SrCO₃ [R3m] by optB88-vdW (remark: doubtful: it includes the strain energy of another functional's geometry) => ΔE_f -2.6 eV/atom; vs experiment: SrCO3 (Pnma): formation enthalpy = -279.2 kcal/mol (crystalline)
Ag₃In₂Ge [P6/mmm] by r2SCAN => volume per atom 22 Å3/atom
BaCuP [P6₃/mmc] by vdW-DF3-opt2 => calculated E_gap 0.0 eV
Nb₂SeS₃ [Cm] by r2SCAN+D3(BJ) => density of states N(E) averaged over approximately E_F ± 0.4 eV 0.627 states/eV per atom, ω_max(Γ) of the simulation cell 387.6 cm^-1
RbAgTe [P63/mmc] by r2SCAN => calculated E_gap 0.9 eV
SrMgSSe [R3m] by LC-ωPBE => calculated lowest direct bandgap 8.628 eV
Rb₂NaLuF₆ [I4/m] by DD-RSH-CAM => calculated lowest direct bandgap 13.27 eV
La₂IrTe [R-3m] by PET-OMat-S (machine-learned potential) (remark: without LO-TO splitting) => maximum zone-center phonon frequency (no LO-TO splitting) 145 cm^-1
Rh₃PtAl₄ [Pmmm] by MACE-MPA-0 (machine-learned potential) (remark: without LO-TO splitting) => maximum zone-center phonon frequency (no LO-TO splitting) 311 cm^-1
corundum-type In₂O₃ [R-3c] by r2SCAN+D3(BJ)+SOC => volume per atom 13 Å3/atom; vs experiment: volume = 12.61 Å³/atom (diffraction)
MgBeZn₂O₄ [I-42m] by HSE06 => calculated E_gap 4.0 eV
Si₂CN₄ [Aea2], -1% equibiaxial strain in (001) by SCAN0 => calculated E_gap 6.9 eV
Mg4SnGeO8 [P3m1] by MACE-MPA-0 (machine-learned potential) => lowest ω_opt(Γ) (< 0 if imaginary) 80.67 cm^-1
Ca₂SiO₄ [Fddd] by HSE06 (remark: without LO-TO splitting) => maximum zone-center phonon frequency (no LO-TO splitting) 935 cm^-1
BaRhAsO₆ [P312] by HISS => volume per atom 14 Å3/atom
Cs₂KRbTe₂ [P-4m2] by PBEsol+D3(BJ) => calculated E_gap 1.9 eV